HfTiAuCu in P4mm, no. 99 was studied in mBEEF, where its formation energy equals -0.40 eV per atom.

B2 CoFe (+1.2% biaxial strain in the (110) plane) was studied in r2SCAN meta-GGA, where its volume equals 11.6 Å³ per atom. In the lab, unstrained CoFe (Pm-3m) shows a volume of 11.66 Å³/atom (diffraction).

Ni$_{2}$InAuSn$_{2}$ in P$\bar{4}$m2, no. 115 (on the lattice of Cu2InAuSn2) was studied in GGA-PBEsol, where its lowest optical phonon at the zone centre (negative if imaginary) equals 63.70 cm⁻¹.

Within PET-OMAD-S (machine-learned potential), SnGe$_{4}$ in C2/m, no. 12 is found to have a formation energy of 0.03 eV per atom.